Calculated properties

DFT-PBE run on Bi2 Nb1 O14 Sb1 Y4 (C2/m, no. 12) finished: calculated E_g = 2.14 eV
DFT-r2SCAN run on cubic perovskite lanthanum aluminium oxide finished: calculated E_g = 4.01 eV [lab value: LaAlO3 (perovskite): band gap = 5.6 eV (d-state bandgap)]
DFT-HSE06 run on NaCl-type thallium monoiodide finished: calculated E_g = 2.87 eV [lab value: TlI (Cmcm): band gap = 2.79 eV]
vdW-DF-cx run on K1 La1 O6 Ti2 (I4̄2m, no. 121) finished: calculated E_g = 1.99 eV
RPBE run on ordered Ta₀.₅Nb₀.₅C(112̄0) surface (P6̄m2, no. 187), slab thickness = 9.1 Å finished: calculated E_g = 0.00 eV
DFT-PBEsol run on O5 Ti1 W1(100) surface (Pmn2₁, no. 31), slab thickness = 9.4 Å finished: calculated E_g = 0.99 eV
HSE06@PBE run on arsenic mononitride (AsN) (Cmc2₁, no. 36), sheet, 2 ML finished: calculated E_g = 2.39 eV
PBE+D3(BJ) run on Ta2Se5 (Pmmn) finished: calculated E_g = 0.47 eV
WC run on Bi1 Zn1(010) surface (Pbca, no. 61), slab thickness = 4.1 Å finished: calculated E_g = 0.91 eV
SCAN run on boron nitride (BN) (P6̄m2, no. 187) finished: calculated E_g = 4.82 eV [lab value: optical gap = 6.04 eV (deep-UV cryogenic micro-photoluminescence of the exciton)]
PBE0@PBE run on Al2 Ga1 Sb3(112̄0) surface (P3m1, no. 156), slab thickness = 8.8 Å finished: calculated E_g = 1.94 eV
DFT (LDA) run on Bi1 O2 Sc1 Se1 (Cmcm, no. 63) finished: calculated E_g = 0.82 eV
DFT-PBEsol run on In3P2As (Imm2), (100) surface, 6.3 Å film finished: calculated E_g = 0.48 eV
DFT (LDA) run on As, (11-20) film, about 10 Å thick, with Sb for the outermost As finished: calculated E_g = 0.00 eV
PBE+D3(BJ) run on AuInSn (R-3m), (0001) surface, 7.6 Å film finished: calculated E_g = 0.00 eV
DFT (LDA) run on Hf1 Se6 V1 Zr1 (P3m1, no. 156), sheet, 2 ML finished: calculated E_g = 0.00 eV
DFT-PBEsol run on Ti3C2N (Immm) finished: calculated E_g = 0.00 eV
DFT (LDA) run on Ir2 Mo1 O10 W1 (Cm, no. 8) finished: calculated E_g = 0.00 eV
DFT (LDA) run on 1T-vanadium(IV) sulfide, sheet, 2 ML finished: calculated E_g = 0.00 eV
DFT-PBEsol run on Si2GeSn (R3m), (11-20) surface, 4.1 Å film, hydrogen-capped finished: calculated E_g = 1.93 eV
DFT-HSE06 run on orthorhombic indium(II) sulfide (Pnnm, no. 58) finished: calculated E_g = 1.56 eV [lab value: band gap = 2.11 eV (orthorhombic, single crystal, 10 K, optical absorption)]
PBE+D3(BJ) run on Al4 Cu1, (001) film, approx. thickness: 12 Å, orientation: {311} (parent cubic basis) finished: calculated E_g = 0.00 eV
DFT (LDA) run on brookite TiO2 (Pbca), (010) surface, 9.2 Å film finished: calculated E_g = 2.52 eV [lab value: bulk TiO2 (brookite, Pbca): band gap = 3.2 eV]
MS2 run on YSiGeTaO8 (I-4m2) finished: calculated E_g = 3.52 eV
mBJ run on Al1 N5 Sc3 Y1 (Imm2, no. 44) finished: calculated E_g = 1.22 eV
DFT-PBE run on C1 S1 Tl2 V1(112̄0) surface (P6̄m2, no. 187), slab thickness = 6.9 Å finished: calculated E_g = 0.00 eV
HSE06@PBE run on rubidium hexaiodoplatinate(IV) (Rb₂PtI₆) (Fm3̄m, no. 225), (111) surface plane, slab thickness = 6.4 Å finished: calculated E_g = 1.71 eV [lab value: bulk Rb2PtI6 (Fm-3m): band gap = 1.33 eV (powder)]
RPBE run on SnSi7C8 (F-43m) finished: calculated E_g = 1.42 eV
DFT-r2SCAN run on C2 Ti1 W1 (P6̄m2, no. 187) finished: calculated E_g = 0.00 eV
DFT (LDA) run on Ag8 O3 S1 (F4̄3m, no. 216) finished: calculated E_g = 0.44 eV
optB88-vdW run on In1 Sb1 Te3 (R3m, no. 160), sheet, thickness 1 layer finished: calculated E_g = 0.41 eV
HSE06@PBE run on α-LiAlO2 (R-3m), (11-20) surface, 5.6 Å film finished: calculated E_g = 5.14 eV